{"compound": "Ba9Te2Se", "space_group": "C2/m, #12", "method": "DFT (r2SCAN)", "lattice parameter along the a axis [angstrom]": 8.119, "cell parameter along the b axis [angstrom]": 14.04, "lattice constant c [angstrom]": 12.41, "ρ_calc [g/cm^3]": 3.774, "average distance from each atom to its closest neighbor [angstrom]": 3.673, "∠(a, c) of the conventional cell [°]": 102.4}
{"compound": "Ag3Si", "space_group": "Cmmm, #65", "method": "hybrid DFT (HSE06)", "calculated bandgap [eV]": 0.00}
{"compound": "MgPt2", "space_group": "P-62m, #189", "method": "DFT-PBEsol", "E_form [eV/atom]": -0.56}
{"compound": "P4Se4Br3Cl", "space_group": "Cm, #8", "method": "r²SCAN+D3(BJ)", "average electron effective mass [m_0]": 0.42}
{"compound": "Sr2Pd2Au2Si3Ge", "space_group": "C2", "method": "DFT (LDA)", "electronic density of states near the Fermi level (within about 0.4 eV) [states/eV per atom]": 0.441, "enthalpy of mixing ΔH_mix from the I-4m2 end members SrPdAuSi2 and SrPdAuGe2 [meV atom⁻¹]": -1.921}
{"compound": "Na2YSbS4", "space_group": "P2/m, #10", "method": "DFT-PBEsol", "lowest zone-center optical phonon frequency (negative if imaginary) [1/cm]": 58.77, "average ε∞": 7.220, "polarization-averaged long-wavelength refractive index": 2.687}
{"compound": "Al3P2As", "space_group": "P-4m2, #115", "method": "PET-OMat-S (machine-learned potential)", "remark": "without LO-TO splitting", "highest phonon wavenumber at q = 0 (without LO–TO splitting) [1/cm]": 461}
{"compound": "MoSeTe", "space_group": "P-3m1, #164", "method": "hybrid DFT (HSE06)", "electronic density of states near the Fermi level (within about 0.2 eV) [states/eV per atom]": 0.314}
{"compound": "Fr2RbBiH2F4", "space_group": "I4/mmm", "method": "DFT-PBEsol", "mean atomic volume [Å³/atom]": 23.4}
{"compound": "SrTiF6", "space_group": "Fm-3m, #225", "method": "DFT (r2SCAN)", "E_form [eV/atom]": -3.93}
{"compound": "Sn2ZrS3Se3", "space_group": "P3m1, #156", "system": "under 1 GPa pressure", "method": "DSH", "calculated bandgap [eV]": 1.52}
{"compound": "MgCd2O3", "space_group": "Cc, #9", "method": "DFT-PBEsol", "remark": "doubtful", "ε(0)": 10.1}
{"compound": "SnBi2S2Te2", "space_group": "R3m, #160", "method": "r²SCAN-L", "remark": "doubtful: it includes the strain energy of another functional's geometry", "E_form [eV/atom]": -0.35}
{"compound": "TaRuCoPt", "space_group": "P2/m, #10", "method": "HSEsol", "calculated bandgap [eV]": 0.00}
{"compound": "ordered PbSi0.5Ge1.5", "space_group": "Cm, #8", "method": "AM05", "electronic density of states near the Fermi level (within about 0.2 eV) [states/eV per atom]": 0.116}
{"compound": "Ag2P2O7", "space_group": "C2/m, #12", "system": "+1.12% shear deformation between [001] and [010]", "method": "DFT-PBEsol", "calculated bandgap [eV]": 0.00}
{"compound": "Mg5STe4", "space_group": "I-4m2", "method": "DFT-PBEsol", "mean atomic volume [Å³/atom]": 30.8}
{"compound": "Sr2HfSe4", "space_group": "Pbam, #55", "method": "DFT-PBEsol", "mean atomic volume [Å³/atom]": 27.3}
{"compound": "TiTa4", "space_group": "R-3m, #166", "method": "HISS", "electronic density of states near the Fermi level (within about 0.2 eV) [states/eV per atom]": 0.987, "GH [GPa]": 57.55, "VRH-averaged elastic modulus E [GPa]": 157.0, "C11 [GPa]": 297.1, "C12 [GPa]": 166.5, "C13 [GPa]": 122.4}
{"compound": "Na2BiInS4", "space_group": "P2/m, #10", "method": "HSE12s", "calculated bandgap [eV]": 1.90}
{"compound": "InS", "space_group": "Pnnm, #58", "method": "DFT (r2SCAN)", "lowest zone-center optical phonon frequency (negative if imaginary) [1/cm]": 41.42, "average ε∞": 7.828, "polarization-averaged long-wavelength refractive index": 2.798}
{"compound": "PbNb2O6", "space_group": "C2/m, #12", "experiment": "PbNb2O6 (R3m): volume 13.62 Å³/atom (diffraction)", "method": "MACE-MPA-0 (machine-learned potential)", "mean atomic volume [Å³/atom]": 15.6}
{"compound": "MgSi2", "space_group": "R-3m, #166", "method": "TM", "E_form [eV/atom]": -0.01}
{"compound": "YRh3Al2", "space_group": "P6/mmm, #191", "system": "in the unit cell of YCu3Al2", "method": "optB88-vdW", "calculated bandgap [eV]": 0.00}